Calculated properties

Q: What does LDA give for Li<sub>Zn</sub> (3-fold site) in Zn<sub>2</sub>SnGeO<sub>6</sub> (R3, rhombohedral) (x_Li = 12.5%)?
A: The lattice constant a is 5.111 Å, the lattice constant c is 13.64 Å, the mean distance from the doped site to its 3 nearest neighbours is 1.955 Å and the change in volume per atom is -0.599 %.

Task: estimate the GGA-PBE result for Mg6CdIn (P4/mmm).
Answer: lattice constant a 4.480 Å, lattice constant c 8.970 Å, density 3.441 g/cm³, mean distance to the nearest neighbour 3.158 Å and mean distance from Cd to its 12 nearest neighbours 3.159 Å

Q: What does GGA-PBE give for SrTiO<sub>3</sub> (P4mm, tetragonal)?
A: The lattice constant a is 3.933 Å and the lattice constant c is 3.983 Å.

Q: What does GGA-PBEsol give for K<sub>2</sub>HfF<sub>6</sub> (C2/c, monoclinic)?
A: The lattice constant a is 6.538 Å, the lattice constant b is 11.40 Å, the lattice constant c is 6.868 Å, the density is 4.808 g/cm³, the mean distance to the nearest neighbour is 2.209 Å and the β of the conventional cell is 90.43 °.
As measured, K2HfF6 (C2/c) has a = 6.592, b = 11.485, c = 6.91 Å (diffraction, on the paper's own axes) and a density of 4.76 g/cm³.

Q: What does r²SCAN give for S<sub>O</sub> (site 1 of 3) in Ba<sub>2</sub>YCu<sub>3</sub>O<sub>8</sub> (P4/mmm, tetragonal) (x_S = 6.25%)?
A: The lattice constant a is 3.932 Å, the lattice constant c is 11.71 Å, the mean distance from the doped site to its 2 nearest neighbours is 2.157 Å and the change in volume per atom is 5.073 %.

Task: estimate the r²SCAN result for Si substituting for P (next to 1 Al and 3 In) in In3AlP3As (P3m1) (8.33% Si).
Answer: lattice constant a 4.117 Å, lattice constant c 13.69 Å, mean distance from the doped site to its 4 nearest neighbours 2.512 Å and change in volume per atom 0.482 %

Task: estimate the GGA-PBE result for Ir<sub>Co</sub> in B2 CoSi (site fraction 1/16).
Answer: lattice constant a 2.801 Å, mean distance from the doped site to its 8 nearest neighbours 2.507 Å and change in volume per atom 1.818 %

Q: What does r²SCAN give for BiSbO<sub>4</sub> (Cmmm, orthorhombic)?
A: The lattice constant a is 7.138 Å, the lattice constant b is 7.343 Å and the lattice constant c is 3.267 Å.

Q: What does GGA-PBE give for SrI<sub>2</sub> (Pnma, orthorhombic)?
A: The lattice constant a is 12.57 Å, the lattice constant b is 5.035 Å and the lattice constant c is 8.511 Å.
In the lab, SrI2 (Pnma) shows a = 12.328, b = 4.92, c = 8.384 Å (diffraction, on the paper's own axes).

Task: estimate the GGA-PBE result for Ru substituting for Co in TiNbCo4 (F-43m) (1 in 16).
Answer: lattice constant a 6.725 Å, mean distance from the doped site to its 6 nearest neighbours 2.428 Å and change in volume per atom 1.580 %

Q: What does r²SCAN give for ordered Zr<sub>0.5</sub>Ti<sub>0.5</sub>O<sub>2</sub> (Pmma, orthorhombic)?
A: The lattice constant a is 3.906 Å, the lattice constant b is 3.892 Å, the lattice constant c is 10.19 Å, the density is 4.353 g/cm³, the mean distance to the nearest neighbour is 1.988 Å and the shortest distance between two atoms is 1.943 Å.
Measurements on Zr0.5Ti0.5O2 (orthorhombic, Pbcn) find a density of 5.15 g/cm³ (theoretical density from unit cell).

Q: What does GGA-PBE give for ordered Sn<sub>0.5</sub>Ge<sub>0.25</sub>Si<sub>0.25</sub> (R3m, rhombohedral)?
A: The lattice constant a is 4.315 Å and the lattice constant c is 21.69 Å.

Task: estimate the r²SCAN result for YCuAs<sub>2</sub> (P4/nmm, tetragonal).
Answer: lattice constant a 3.887 Å and lattice constant c 9.920 Å
In experiments on it, a = 3.888, c = 9.881 Å (293 K, diffraction).

Q: What does GGA-PBE give for an atomically thin sheet of VSSe?
A: The lattice constant a is 3.283 Å, the mean distance to the nearest neighbour is 2.405 Å, the height between the outermost atoms is 3.038 Å and the mean distance from V to its 6 nearest neighbours is 2.431 Å.

Q: What does r²SCAN give for Cd<sub>3</sub>Hg<sub>2</sub>Se<sub>2</sub>Te<sub>3</sub> (R3m, rhombohedral)?
A: The lattice constant a is 4.534 Å and the lattice constant c is 55.39 Å.

Q: What does PBE+D3(BJ) give for ordered Hf<sub>0.5</sub>Zr<sub>0.5</sub>Se<sub>2</sub> (P-3m1, trigonal)?
A: The lattice constant a is 3.728 Å and the lattice constant c is 12.12 Å.